Within DFT (PBE), an Ag substitutional on Pt (AgPt) (next to 2 Co, 2 Pt and 6 Si) in monoclinic CoPt2NiSi4 [Pm, no. 6] (with 12.5% silver and +0.5% equibiaxial strain parallel to (001) in the ordered crystal's frame) is found to have a lattice parameter a of 5.400 angstrom, a b of 3.445 angstrom, a c of 5.902 angstrom, a doped-site bond distance d_avg, averaged over the 10 nearest neighbours of 2.677 angstrom and a relative variation of the volume per atom of 0.381 %.
trigonal ordered AlP0.5Sb0.5 [P3m1, no. 156] was studied in DFT (PBEsol), where its lattice parameter a equals 4.095 angstrom, its c equals 6.773 angstrom, its crystallographic density Dx equals 3.491 g cm⁻³, its average nearest-neighbor distance ⟨dNN⟩ equals 2.452 angstrom and its mean P–neighbor distance (4 nearest neighbors) equals 2.438 angstrom.
Within DFT (PBEsol), a K substitutional on Cs (KCs) in tetragonal CsFe2SiAs [I4mm, no. 107] (1 out of 5) is found to have a lattice parameter a of 3.651 angstrom, a c of 15.34 angstrom, a doped-site bond distance d_avg, averaged over the 12 nearest neighbours of 3.567 angstrom and a relative variation of the volume per atom of -1.520 %.
Within DFT (PBEsol), As substituting for Ge in SnGe [I-4m2] (under +1.5% of biaxial strain in the (001) plane, 6.25% As) is found to have a lattice parameter a of 4.385 angstrom, a c of 6.060 angstrom, a doped-site bond distance d_avg, averaged over the 4 nearest neighbours of 2.715 angstrom and a relative variation of the volume per atom of 0.484 %.
A N substitutional on S (NS) (site 2 of 3) in trigonal WMoS3Te [P3m1, no. 156] ((0001) biaxial strain ε∥ = +3% (ordered-cell indexing), 1 of 12 sublattice sites) was studied in PBE+D3(BJ), where its lattice parameter a equals 3.327 angstrom, its c equals 12.34 angstrom, its doped-site bond distance d_avg, averaged over the 3 nearest neighbours equals 2.047 angstrom and its relative variation of the volume per atom equals -0.470 %.
Within DFT (PBEsol), wurtzite HgS is found to have a lattice parameter a of 4.155 angstrom and a c of 6.775 angstrom.
A Co substitutional on Mn (CoMn) in tetragonal LiMnPO4 [I-4, no. 82] (1 out of 5) was studied in DFT (PBEsol), where its lattice parameter a equals 4.814 angstrom, its c equals 7.415 angstrom, its doped-site bond distance d_avg, averaged over the 4 nearest neighbours equals 1.963 angstrom and its relative variation of the volume per atom equals -0.977 %.
Within DFT (PBEsol), an In substitutional on Sn (InSn) (site 1 of 2) in rhombohedral MgCdSn2O6 [R3, no. 146] (1 out of 8) is found to have a lattice parameter a of 5.410 angstrom, a c of 14.42 angstrom, a doped-site bond distance d_avg, averaged over the 6 nearest neighbours of 2.174 angstrom and a relative variation of the volume per atom of 0.441 %.
Within DFT (PBEsol), a Rh substitutional on Ni (RhNi) (next to 4 Ni and 8 Ru) in monoclinic Ru3CoNi4 [P2/m, no. 10] (1 out of 16) is found to have a lattice parameter a of 4.449 angstrom, a b of 2.535 angstrom, a c of 8.429 angstrom, a doped-site bond distance d_avg, averaged over the 12 nearest neighbours of 2.583 angstrom and a relative variation of the volume per atom of 1.034 %.
monoclinic In5GaTe2Se4 [Cm, no. 8] was studied in PBE+D3(BJ), where its lattice parameter a equals 16.93 angstrom, its b equals 4.089 angstrom, its c equals 12.62 angstrom, its crystallographic density Dx equals 5.544 g cm⁻³, its average nearest-neighbor distance ⟨dNN⟩ equals 2.665 angstrom and its β angle of the conventional unit cell equals 123.6 degrees.
monoclinic ordered Zr0.5Ti0.5O2 [C2/m, no. 12] was studied in DFT (PBE), where its lattice parameter a equals 10.98 angstrom, its b equals 3.918 angstrom, its c equals 7.832 angstrom, its crystallographic density Dx equals 4.292 g cm⁻³, its average nearest-neighbor distance ⟨dNN⟩ equals 1.980 angstrom and its β angle of the conventional unit cell equals 111.0 degrees. In the lab, Zr0.5Ti0.5O2 (orthorhombic, Pbcn) shows a density of 5.15 g/cm³ (theoretical density from unit cell).
Nb substituting for W (next to 3 S and 3 Se) in W2S3Se [P-3m1] (8.33% Nb) was studied in PBE+D3(BJ), where its lattice parameter a equals 3.199 angstrom, its c equals 24.43 angstrom, its doped-site bond distance d_avg, averaged over the 6 nearest neighbours equals 2.496 angstrom and its relative variation of the volume per atom equals 0.207 %.
A S substitutional on C (SC) in rhombohedral TiHfCN [R3m, no. 160] (1 out of 7) was studied in DFT (PBEsol), where its lattice parameter a equals 3.161 angstrom, its c equals 15.35 angstrom, its doped-site bond distance d_avg, averaged over the 6 nearest neighbours equals 2.408 angstrom and its relative variation of the volume per atom equals 3.128 %.
Within DFT (PBE), Se substituting for F (next to 2 Cs and 4 Rb) in Cs2RbF3 [Fmmm] (under -1.2% of biaxial strain in the (110) plane ({100} on the underlying cubic axes), 1 in 15) is found to have a lattice parameter a of 5.940 angstrom, a b of 6.265 angstrom, a c of 17.78 angstrom, a doped-site bond distance d_avg, averaged over the 6 nearest neighbours of 3.310 angstrom and a relative variation of the volume per atom of 3.393 %.
monoclinic TcO2 [P21/c, no. 14] was studied in DFT (PBEsol), where its lattice parameter a equals 5.436 angstrom, its b equals 4.750 angstrom, its c equals 5.497 angstrom, its crystallographic density Dx equals 6.921 g cm⁻³, its average nearest-neighbor distance ⟨dNN⟩ equals 1.941 angstrom and its β angle of the conventional unit cell equals 118.5 degrees. Measurements on it find a = 5.692, b = 4.762, c = 5.523 Å (powder, 298 K, combined synchrotron X-ray and neutron Rietveld refinement, on the paper's own axes) and a density of 6.9 g/cm³.
Ta substituting for Mo in Sr2ZnMoO6 [I4/m] (1 in 4) was studied in DFT (r2SCAN), where its lattice parameter a equals 5.568 angstrom, its c equals 8.029 angstrom, its doped-site bond distance d_avg, averaged over the 6 nearest neighbours equals 1.977 angstrom and its relative variation of the volume per atom equals 0.319 %.
A N substitutional on O (NO) in delafossite LaCuO2 [R-3m, no. 166] (1 out of 16) was studied in DFT (PBE), where its lattice parameter a equals 3.869 angstrom, its c equals 17.05 angstrom, its average distance from the dopant atom to the nearest neighboring atom equals 1.757 angstrom and its relative variation of the volume per atom equals 0.272 %.
Within PBE+D3(BJ), a Cr substitutional on Mo (Cr_{Mo}) in hexagonal MoVSe4 [P-6m2, no. 187] (1 out of 4) is found to have a lattice parameter a of 3.273 angstrom, a c of 12.48 angstrom, a doped-site bond distance d_avg, averaged over the 6 nearest neighbours of 2.452 angstrom and a relative variation of the volume per atom of -0.953 %.
Within PBE+D3(BJ), a N substitutional on Se (NSe) (site 3 of 3) in trigonal ordered MoSe1.5Te0.5 [P3m1, no. 156] (-1.5% biaxial strain in the (0001) plane, 1/12 doping) is found to have a lattice parameter a of 3.281 angstrom, a c of 13.01 angstrom, a doped-site bond distance d_avg, averaged over the 3 nearest neighbours of 1.977 angstrom and a relative variation of the volume per atom of -0.303 %.
hexagonal ReFe3 [P63/mmc, no. 194] was studied in DFT (PBEsol), where its lattice parameter a equals 5.028 angstrom, its c equals 4.007 angstrom, its crystallographic density Dx equals 13.39 g cm⁻³, its average nearest-neighbor distance ⟨dNN⟩ equals 2.462 angstrom and its separation of the closest pair of atoms equals 2.450 angstrom.
Within DFT (PBEsol), rhombohedral Mg2GeSiO6 [R3, no. 146] is found to have a lattice parameter a of 4.860 angstrom and a c of 13.63 angstrom.
Au substituting for Cu (next to 2 Co and 10 Cu) in CoCu3 [Cmcm] (4.17% Au) was studied in DFT (PBEsol), where its lattice parameter a equals 7.276 angstrom, its b equals 7.079 angstrom, its c equals 3.521 angstrom, its doped-site bond distance d_avg, averaged over the 12 nearest neighbours equals 2.589 angstrom and its relative variation of the volume per atom equals 1.885 %.
InScO3 [R3c] was studied in DFT (PBE), where its lattice parameter a equals 5.459 angstrom and its c equals 14.62 angstrom.
Within PBE+D3(BJ), trigonal Sn2S2SeTe [P3m1, no. 156] (ε_biaxial = -0.75%, strain plane (0001) in the ordered-cell basis) is found to have a lattice parameter a of 3.764 angstrom and a c of 12.21 angstrom.
Within DFT (PBE), a Sn substitutional on Al (SnAl) (next to 8 Al, 3 Hf and 1 Nb) in monoclinic HfNbAl6 [C2/m, no. 12] (1 out of 18) is found to have a lattice parameter a of 9.641 angstrom, a b of 3.915 angstrom, a c of 7.844 angstrom, a doped-site bond distance d_avg, averaged over the 12 nearest neighbours of 2.957 angstrom and a relative variation of the volume per atom of 1.539 %.
An In substitutional on Si (InSi) in chalcopyrite MgSiP2 (10% In-doped) was studied in DFT (PBE), where its lattice parameter a equals 5.760 angstrom, its c equals 10.41 angstrom, its doped-site bond distance d_avg, averaged over the 4 nearest neighbours equals 2.538 angstrom and its relative variation of the volume per atom equals 1.992 %.
trigonal CdBe3S3Se [P3m1, no. 156] was studied in DFT (r2SCAN), where its lattice parameter a equals 3.642 angstrom and its c equals 12.26 angstrom.
Within DFT (PBEsol), monoclinic Ga2Al2N3As [Pm, no. 6] is found to have a lattice parameter a of 5.454 angstrom, a b of 3.330 angstrom, a c of 5.886 angstrom and a β angle of the conventional unit cell of 90.03 degrees.
Within PBE+D3(BJ), 1T-Nb2CS2 [P-3m1] is found to have a lattice parameter a of 3.241 angstrom, a c of 8.430 angstrom, a crystallographic density Dx of 5.673 g cm⁻³, an average nearest-neighbor distance ⟨dNN⟩ of 2.324 angstrom and a mean layer spacing of 8.430 angstrom. In experiments on it, a = 3.269, c = 8.547 Å (diffraction).
cubic BeCo2Si [Fm-3m, no. 225] was studied in DFT (PBEsol), where its lattice parameter a equals 5.325 angstrom.
Within DFT (PBE), trigonal MgZnSSe [P3m1, no. 156] is found to have a lattice parameter a of 4.033 angstrom, a c of 6.640 angstrom, a crystallographic density Dx of 3.563 g cm⁻³, an average nearest-neighbor distance ⟨dNN⟩ of 2.454 angstrom and a separation of the closest pair of atoms of 2.434 angstrom.
Within DFT (PBEsol), Hg substituting for Al (site 1 of 6) in Pt3NiAl6 [P3m1] (16.7% Hg) is found to have a lattice parameter a of 4.231 angstrom, a c of 10.33 angstrom, a doped-site bond distance d_avg, averaged over the 6 nearest neighbours of 2.631 angstrom and a relative variation of the volume per atom of 4.521 %.